Simulation summary

Na2Bi4O7 (space group P-1) / Meep, on r2SCAN+rVV10 with the gap of HSE06 / flat-lens zone efficiency η under 633 nm illumination 39.1 %
MgIn2Te4(103) surface (space group I-4) / r2SCAN+rVV10 / surface energy 0.52 J/m²
K6CdTe4 (space group P6_3mc) / r2SCAN+rVV10 / bulk elastic modulus 16 GPa
pyrophanite (MnTiO3) (space group R-3) / r2SCAN+U, with HSE06's ε∞ / maximum phonon frequency ω_max at Γ (with NAC) 763 cm-1
NdAg2Si2 (space group I4/mmm) / r2SCAN meta-GGA / mean atomic volume 19.1 Å³ per atom; vs experiment: volume 18.97 Å³/atom (diffraction)
Sc2PdCu2 (space group I4/mmm) / r2SCAN, harmonic / r2SCAN-calculated lowest optical vibrational frequency at Γ (minus sign for imaginary modes) 113 cm-1 / highest Γ-point phonon frequency without LO-TO splitting (r2SCAN) 270 cm-1 / DFT (r2SCAN) frequency of the lowest-lying period-doubling lattice mode (imaginary taken as negative) 25 cm-1 / most negative vibrational frequency with the r2SCAN meta-GGA (0 if all frequencies are real) 0 cm-1 / r²SCAN maximum phonon frequency ω_max 279 cm-1 / first moment of the normalized r2SCAN phonon density of states 151 cm-1
EuLu2O4 (space group Pnma) / derived from displacements and Berry phases for the dielectric response (r2SCAN) / mean wavenumber of the polar vibrational modes 188 cm-1
Tl2Hg3Te4 (space group C2/c) / r2SCAN+rVV10 / mass density 8.67 g cm⁻³ / decomposition energy ΔEd (compound minus competing phases) -17 meV atom⁻¹ / cohesive energy (E_coh) 2.10 eV per atom